First-principles data

| crystal | space group | case | theory | remark | calculated band gap [eV] | expt. |
|---|---|---|---|---|---|---|
| ordered Sn₀.₅Si₀.₅O₂ | Cmmm | - | DFT-r2SCAN | - | 3.0 | - |
| NiPS3 | C2/m | +1% biaxial strain in the (001) plane | DFT-HSE06 | - | 2.8 | NiPS3 (C2/m): optical gap 1.8 eV (roughly, the onset of absorption above weak d–d peaks, between 10 and 400 K, by spectroscopic ellipsometry, on a single crystal) |
| Cd₂CuO₆Tl₂ | I4/mmm | - | DFT-PBEsol | - | 0.0 | - |
| rock-salt LaSb | Fm-3m | - | DFT-HSE06 | - | 0.0 | band gap 0 eV (NaCl type, a metal, no gap) |
| cubic perovskite barium titanate | - | - | GW (G₀W₀@PBE) | - | 3.0 | band gap 3.41 eV (thermal gap from high-temperature equilibrium conductivity (above 600 C), conductivity minimum vs PO2) |
| rock-salt aluminum nitride | - | - | DFT-HSE06 | - | 5.8 | AlN (P63mc): band gap 6.0 eV (direct) |
| mercury thiogallate | Aem2 | - | GLLB-SC | - | 2.1 | HgGa2S4 (phase not stated): band gap 2.84 eV (direct) |
| ordered In₀.₂₅Ga₀.₂₅Al₀.₅As₀.₅Sb₀.₅ | C2 | - | DFT-PBE | doubtful: the gap is so narrow that the bands may be crossed or inverted | 0.1 | - |
| Bi₄Ca₂FeMo | P4̄m2 | external pressure of 4.5 GPa | DFT-PBE | - | 0.0 | - |
| ordered Mg₀.₄Cd₀.₄Hg₀.₂S | R3m | uniaxial [0001] strain of -0.75% | DFT-PBEsol | - | 0.8 | - |
| NiSi₄Ti₃ | Pmc2₁ | - | DFT-PBE | - | 0.0 | - |
| ordered MgSn₀.₅Si₀.₅O₃ | R3 | - | PBE0@PBE | - | 6.0 | - |